According to DFT (PBE), Fe1 Mn1 Pt1 (#44) (remark: not the ground state) has a volume of 14 A^3/atom.
At the PET-OMat-S (machine-learned potential) level, a nanosheet of Se1 Te1 W1 (ε_biax = +1% in plane) shows a ΔE vs. the undeformed cell of 2.614 meV atom⁻¹ and a mean normal membrane stress (tension positive) of 1.200 N/m.
At the DFT (r2SCAN) level, CaAl2ZrO6 (P4/mmm) shows a theoretical lowest direct band-gap energy E_dir of 2.868 eV.
According to PBE+D3(BJ), Ga2TeSe (R3m) (+2.25% uniaxial strain along [1-100], other dimensions held) has a frequency of the lowest Γ-point optical mode (negative values denote imaginary frequencies) of 48.90 1/cm.
According to PET-MAD-S 1.6 (machine-learned potential), LuIn2Si (P4/mmm) has a ΔH_f of -0.3 eV per atom.
According to GFN1-xTB (tight binding), cubic InN has a bulk modulus K of 78 GPa. As measured, InN (P63mc) has a bulk modulus of 125.5 GPa (powder, x-ray diffraction in a diamond-anvil cell).
At the SevenNet-0 (machine-learned potential) level, CuBiF4 (Cmmm) (at 8 GPa) shows a volume of 14 A^3/atom.
At the PBE0@PBE level, reidite (ZrSiO4) (#88) (-1% isotropic strain within the (100) plane) shows a theoretical VBM–CBM gap of 7.2 eV. Measurements on unstrained ZrSiO4 (I41/amd) find a band gap of 7.1 eV (estimate from synchrotron-excited luminescence spectra).
At the DFT (PBEsol) level, cubic perovskite LaAlO3 shows a ΔH_f of -3.4 eV per atom. Measurements on La2Al2O6 (R-3c) find a formation enthalpy of -3588 kJ/mol, or -3.7185 eV/atom (298 K).
According to PET-OMat-S (machine-learned potential), a nanosheet of Mo1 Se1 Te3 W1 has a ΔH_f of -0.3 eV per atom.
At the DFT (PBEsol) level, L12 TiPt3 (#221) (+2.4% (001) biaxial strain, out-of-plane dimension fixed) shows a theoretical VBM–CBM gap of 0.0 eV.
According to PBE+D3(BJ), VSnS3Se (P3m1) has a volume of 21 A^3/atom.
According to PET-OMAD-S+D3(BJ) (machine-learned potential), WMo3S8 (P-6m2) (-0.75% uniaxial strain along [11-20]) has a volume of 16 A^3/atom.
At the DFT (r2SCAN) level, Ag5 In4 Sn1 (#8) shows an average Ag-site bond length (first coordination sphere) of 2.989 angstrom.
At the GFN1-xTB (tight binding) level, ordered Ge0.375Si0.625 (#35) (4 GPa) shows a theoretical lowest direct band-gap energy E_dir of 0.181 eV.
At the PBE+U level, Al2 Eu1 Te4 (#125) shows a max. atomic spin moment m_s of 6.750 Bohr magnetons.